DFT results

## hexagonal Ge2Sb2Te5 in P-3m1, +2% uniaxial strain along [1-100]
rev-vdW-DF2 results
mean atomic volume: 30.4 A^3/atom

## NiAs-type titanium monoarsenide, (0001) in-plane biaxial strain of +0.8%
MS2 results
mean atomic volume: 17.5 A^3/atom

## γ-dicobalt silicate
MACE-MPA-0 (machine-learned potential) results
mean atomic volume: 10.0 A^3/atom
experiment: Co2SiO4 (Pnma): volume 10.56 Å³/atom (diffraction)

## diamond (carbon), at 4 GPa
PET-OMAD-S (machine-learned potential) results
mean atomic volume: 5.6 A^3/atom
experiment: C (Fd-3m) at ambient pressure: volume 5.67 Å³/atom (293 K, diffraction)

## ReTiGe in P-62m, uniaxially strained by +2% along [11-20]
SevenNet-0 (machine-learned potential) results
mean atomic volume: 15.1 A^3/atom

## Cd2Sn2C3 in R3m
SevenNet-l3i5 (machine-learned potential) results
mean atomic volume: 17.0 A^3/atom

## Ge2SeTe in P3m1
PET-OMat-S (machine-learned potential) results
mean atomic volume: 26.1 A^3/atom

## HfMnGe in P-62m, +1.5% uniaxial strain along [0001]
PET-OMat-S (machine-learned potential) results
mean atomic volume: 16.0 A^3/atom

## ordered Sn0.5Si0.5O2 in Cmmm, (001) in-plane biaxial strain of -1%
r2SCAN meta-GGA results
mean atomic volume: 9.7 A^3/atom

## ordered Mo0.75W0.25S2 in Imm2, (010) in-plane biaxial strain of +1%
PBE+D3(BJ) results
mean atomic volume: 17.6 A^3/atom

## MgGeNP in P3m1, uniaxially strained by -1% along [11-20]
DFT (PBEsol) results
mean atomic volume: 16.6 A^3/atom

## Pd3Co5Fe8 in Cmm2, (001) in-plane biaxial strain of -3%
DFT (PBE) results
mean atomic volume: 12.1 A^3/atom

## Bi2Sn2Au3 in Cm, at 9 GPa
SevenNet-0 (machine-learned potential) results
mean atomic volume: 22.9 A^3/atom

## ordered CdS0.5Se0.5 in R3m, (0001) in-plane biaxial strain of +1%
DFT (PBEsol) results
mean atomic volume: 26.5 A^3/atom

## MgZnO2 in Pm
DFT (PBE) results
mean atomic volume: 9.9 A^3/atom

## ZrHfN2O in Cm, (010) in-plane biaxial strain of +4.5%
r2SCAN meta-GGA results
mean atomic volume: 12.8 A^3/atom

## WC-type VN in P-6m2
SevenNet-0 (machine-learned potential) results
mean atomic volume: 8.6 A^3/atom
experiment: VN (Fm-3m): volume 8.77 Å³/atom (diffraction)

## titanium disulphide (TiS2) in P-3m1, (0001) in-plane biaxial strain of -1.5%
DFT-LDA results
mean atomic volume: 16.9 A^3/atom
experiment: unstrained TiS2 (P-3m1): volume 19.14 Å³/atom (diffraction)

## Nb2PbBaO6 in P4/mmm
MACE-MPA-0 (machine-learned potential) results
mean atomic volume: 14.2 A^3/atom

## zinc orthosilicate (Zn2SiO4) in I4/mmm
DFT (PBE) results
mean atomic volume: 9.6 A^3/atom
experiment: Zn2SiO4 (R-3): volume 12.52 Å³/atom (diffraction)

## Ge2HfTiO6 in P4/mmm
DFT (PBEsol) results
mean atomic volume: 12.4 A^3/atom

## AlGa6As7 in R3m, uniaxially strained by -1.5% along [1-100]
DFT (PBEsol) results
mean atomic volume: 22.5 A^3/atom

## AuLi2Sb in F-43m
r2SCAN+D4 results
mean atomic volume: 17.3 A^3/atom
experiment: volume 16.71 Å³/atom (diffraction)

## GeBiInSe4 in I-4m2
DFT (PBEsol) results
mean atomic volume: 25.3 A^3/atom